TlNaRb2F6 (Fm-3m) | DFT-HSE06 | theoretical least direct gap: 5.74 eV
Sn3Pt2PdHf3 (P3m1) | DFT-HSE06 | theoretical least direct gap: 1.80 eV
RaAsS3 (P21/c) | DFT-HSE06 | theoretical least direct gap: 3.31 eV | theoretical band gap with spin-orbit coupling: 3.31 eV
antifluorite magnesium germanide | DFT-HSE06 | theoretical least direct gap: 1.71 eV | density: 3.10 g/cm³ | energy above competing phases: -74 meV/atom [experimental value: smallest direct gap = 1.64 eV (antifluorite, E0 transition at k = 0, tentative assignment, electroreflectance), density = 3.09 g/cm³ (298 K)]
HfPbCl6 (P-31c) | r2SCAN+rVV10 | theoretical least direct gap: 3.54 eV
antiperovskite Mg3AsN (Pm-3m) | DFT-HSE06 | theoretical least direct gap: 2.31 eV
Sb2Te2Se (Cm) | rev-vdW-DF2 | theoretical least direct gap: 0.49 eV [experimental value: Sb2Te2Se (alloy, R-3m): band gap = 0.42 eV (98 K, FTIR)]
HfTl4Se4 (C2/m) | r2SCAN+rVV10 | theoretical least direct gap: 1.32 eV
ZnCd2S3 (Cmc2_1) | DFT-HSE06 | theoretical least direct gap: 2.48 eV | density: 4.55 g/cm³ | energy above competing phases: 4 meV/atom
Cd2PI (P-42c) | DFT-HSE06 | theoretical least direct gap: 1.88 eV
PdNaH (P2_13) | DFT-r2SCAN | theoretical least direct gap: 1.01 eV
ReRbO2Cl4 (P1), spin-unpolarized | r2SCAN+rVV10 | theoretical least direct gap: 1.48 eV